First-principles data

We ran optB88-vdW on ilmenite NiTiO3 in R-3 (remark: not the ground state; doubtful: it includes the strain energy of another functional's geometry) and found that its heat of formation is -2.40 eV per atom. Experimentally, it has a formation enthalpy of -1202 kJ/mol (298 K, Kubaschewski's thermochemical tables). We ran PBEsol on hexagonal RbTaSe2 in P-6m2 (remark: doubtful) and found that its ⟨ε∞⟩ is 12.30, its direction-averaged lattice contribution to the thermal conductivity at room temperature is 5.972 W m⁻¹ K⁻¹, its basal-plane (⊥ c) lattice thermal conductivity at room temperature is 7.104 W m⁻¹ K⁻¹, its κL along the c axis at room temperature is 3.707 W m⁻¹ K⁻¹, its κl,avg (300 K, no isotope scattering) is 6.096 W m⁻¹ K⁻¹ and its isotropically averaged refractive index n(λ → ∞) is 3.507. We ran PBEsol on orthorhombic NbW2 in Cmme and found that its calculated bandgap energy is 0.00 eV. When marcasite-type iridium pernitride is calculated with HSEsol, the D(E) averaged from about 0.2 eV below to about 0.2 eV above EF is 0.276 states/eV per atom.